DFT results

C<sub>7</sub>H<sub>10</sub>NO<sub>5</sub>P (space group P-1), external pressure of 2 GPa; HSE06+D3(BJ); theoretical E<sub>g</sub>: 4.38 eV
p-chloranil (C<sub>6</sub>Cl<sub>4</sub>O<sub>2</sub>), ε<sub>biax</sub> = +3% in the (001) plane; CHGNet 0.3.0+D3(BJ) (machine-learned potential) (remark: doubtful: it relaxed to a cell whose proportions differ from the given one's by over 8%); volume per atom: 16.4 Å^3/atom; vs measured: unstrained C6Cl4O2 (P21/c): volume = 16.71 Å³/atom (123 K, diffraction)
Co<sub>2</sub>Mo (space group I4<sub>1</sub>/amd); PET-OMat-S (machine-learned potential); bulk modulus B<sub>0</sub>: 223 GPa
Cd6MgZnS6Se2 (space group Fmm2), +1.2% biaxial strain in the (010) plane; AK13; CBM effective mass: 0.29 m_e
Hf<sub>2</sub>CAs (space group P6<sub>3</sub>/mmc), at the lattice parameters of Hf<sub>2</sub>CSb; SevenNet-0 (machine-learned potential); Voigt–Reuss–Hill shear modulus: 42.36 GPa; E<sub>VRH</sub>: 110.4 GPa; C<sub>11</sub>: 166.6 GPa; C<sub>12</sub>: 61.02 GPa; C<sub>13</sub>: 72.02 GPa; C<sub>33</sub>: 110.5 GPa
GaAl<sub>2</sub>Zn<sub>3</sub>Au<sub>3</sub>Hf<sub>3</sub> (space group P-1); PBEsol; theoretical E<sub>g</sub>: 0.00 eV
Sr<sub>2</sub>Zn<sub>2</sub>GeSn (space group P-6m2); HSE06; DOS within ~0.2 eV of E<sub>F</sub>: 0.172 states/eV per atom; Voigt–Reuss–Hill shear modulus: 35.09 GPa; E<sub>VRH</sub>: 83.08 GPa; C<sub>11</sub>: 115.1 GPa; C<sub>12</sub>: 24.05 GPa; C<sub>13</sub>: 20.66 GPa
AsCl3 (space group R-3), at 6 GPa; HSE06+D3; lattice constant a: 5.976 Å; unit-cell parameter c: 17.43 Å; density: 3.350 g cm⁻³; mean distance to the closest neighbouring atom: 2.203 Å; minimum first-shell distance around Cl: 2.203 Å; longest Cl bond length in the first coordination shell: 2.203 Å
GaAl<sub>5</sub>In<sub>2</sub>Te<sub>4</sub>S<sub>4</sub> (space group Cm), ε<sub>biax</sub> = +3.6% in the (100) plane; HSE06+D3; theoretical direct band gap: 0.964 eV; strain energy E<sub>s</sub>: 19.46 meV/atom; half-trace of the in-plane stress tensor (compression negative): 3.021 GPa
Sn<sub>2</sub>CdBa<sub>2</sub>O<sub>7</sub> (space group I4/mmm), external pressure of 10 GPa; r2SCAN; volume per atom: 13.9 Å^3/atom
PtPbN (space group P4<sub>2</sub>/mmc); PBEsol (remark: without LO-TO splitting); ω<sub>max</sub>(Γ): 893 cm-1
Cd<sub>2</sub>CuV (space group P4/mmm), at the lattice parameters of VCuGa<sub>2</sub>; PET-OMat-S (machine-learned potential); Poisson's ratio ν<sub>H</sub> in the Hill approximation: 0.375; longitudinal acoustic velocity (polycrystalline average): 6.195 km/s; isotropic aggregate V<sub>S</sub>: 2.767 km/s; Θ<sub>D</sub> (elastic): 388.3 K
Pb<sub>4</sub>SnS<sub>2</sub>Te<sub>3</sub> (space group I4mm), ε<sub>biax</sub> = -1.6% in the (001) plane; PET-OMAD-S (machine-learned potential); strain energy E<sub>s</sub>: 6.546 meV/atom; half-trace of the in-plane stress tensor (compression negative): -2.286 GPa
Pt<sub>3</sub>PdZr<sub>4</sub>Ge<sub>4</sub> (space group Pm); SCAN; theoretical E<sub>g</sub>: 0.00 eV
CdOsBr6 (space group R-3); PET-OMAD-S (machine-learned potential); enthalpy of formation: -0.45 eV atom⁻¹
Cd<sub>5</sub>Zn<sub>3</sub>Na<sub>2</sub>P<sub>2</sub>As<sub>4</sub> (space group Fmm2); SevenNet-0 (machine-learned potential); softest optical mode frequency at q = 0 (negative if unstable): -69.12 cm-1
SnPb<sub>3</sub>S<sub>4</sub> (space group Pm-3m); r2SCAN; bulk modulus B<sub>0</sub>: 58 GPa
BiGaCo<sub>2</sub>Nb<sub>2</sub> (space group I-42d); MACE-MPA-0 (machine-learned potential); volume per atom: 17.3 Å^3/atom
L12 Pt3In (space group Pm-3m), +1.6% uniaxial strain along [110], other dimensions held; HSE06; theoretical E<sub>g</sub>: 0.00 eV; vs measured: unstrained Pt3In (Cu3Au type, Pm-3m): band gap = 0 eV (a metal, no gap)
Hg<sub>2</sub>Be<sub>2</sub>Se<sub>3</sub>Te (space group Cm); PET-OMat-S (machine-learned potential); volume per atom: 24.8 Å^3/atom
RuLaC<sub>2</sub> (space group Cmcm); PBEsol; volume per atom: 13.9 Å^3/atom
Ag<sub>2</sub>USi<sub>2</sub> (space group P4/nmm); HSE06; net magnetization: 0.57 Bohr magnetons per atom
Ga<sub>5</sub>PdLa<sub>3</sub> (space group P-62m); MVS; DOS within ~0.2 eV of E<sub>F</sub>: 0.410 states/eV per atom
ZnCu<sub>2</sub>SiS<sub>4</sub> (space group Ama2); PBEsol; CBM effective mass: 0.20 m_e